Simulation summary

[PET-MAD-S 1.6 (machine-learned potential)] W2AuPd3 [Pmm2, #25]: volume per atom = 15.3 A^3/atom
[CHGNet 0.3.0 (machine-learned potential)] Ba2Bi2O2S3 [C2/m, #12], -1.5% isotropic strain within the (100) plane: volume per atom = 25.0 A^3/atom
[SOGGA] CdHg4Se3Te2 [Imm2, #44], +0.8% isotropic strain within the (001) plane: volume per atom = 30.8 A^3/atom
[r2SCAN meta-GGA] LiAg3I4 [I-42m, #121], +1% isotropic strain within the (001) plane: volume per atom = 35.0 A^3/atom
[PET-OMAD-S (machine-learned potential)] orthorhombic indium monosulfide [Pnnm, #58]: volume per atom = 23.1 A^3/atom [observed: volume = 23.29 Å³/atom (diffraction)]
[DFT-LDA] Zn2STe [P3m1, #156], -1.5% [0001] uniaxial strain: volume per atom = 23.1 A^3/atom
[MS-B86bl] In2Al3As3P2 [R3m], at 4.5 GPa: volume per atom = 23.1 A^3/atom
[r2SCAN+SOC] ZrMo5 [Cmmm, #65]: volume per atom = 16.5 A^3/atom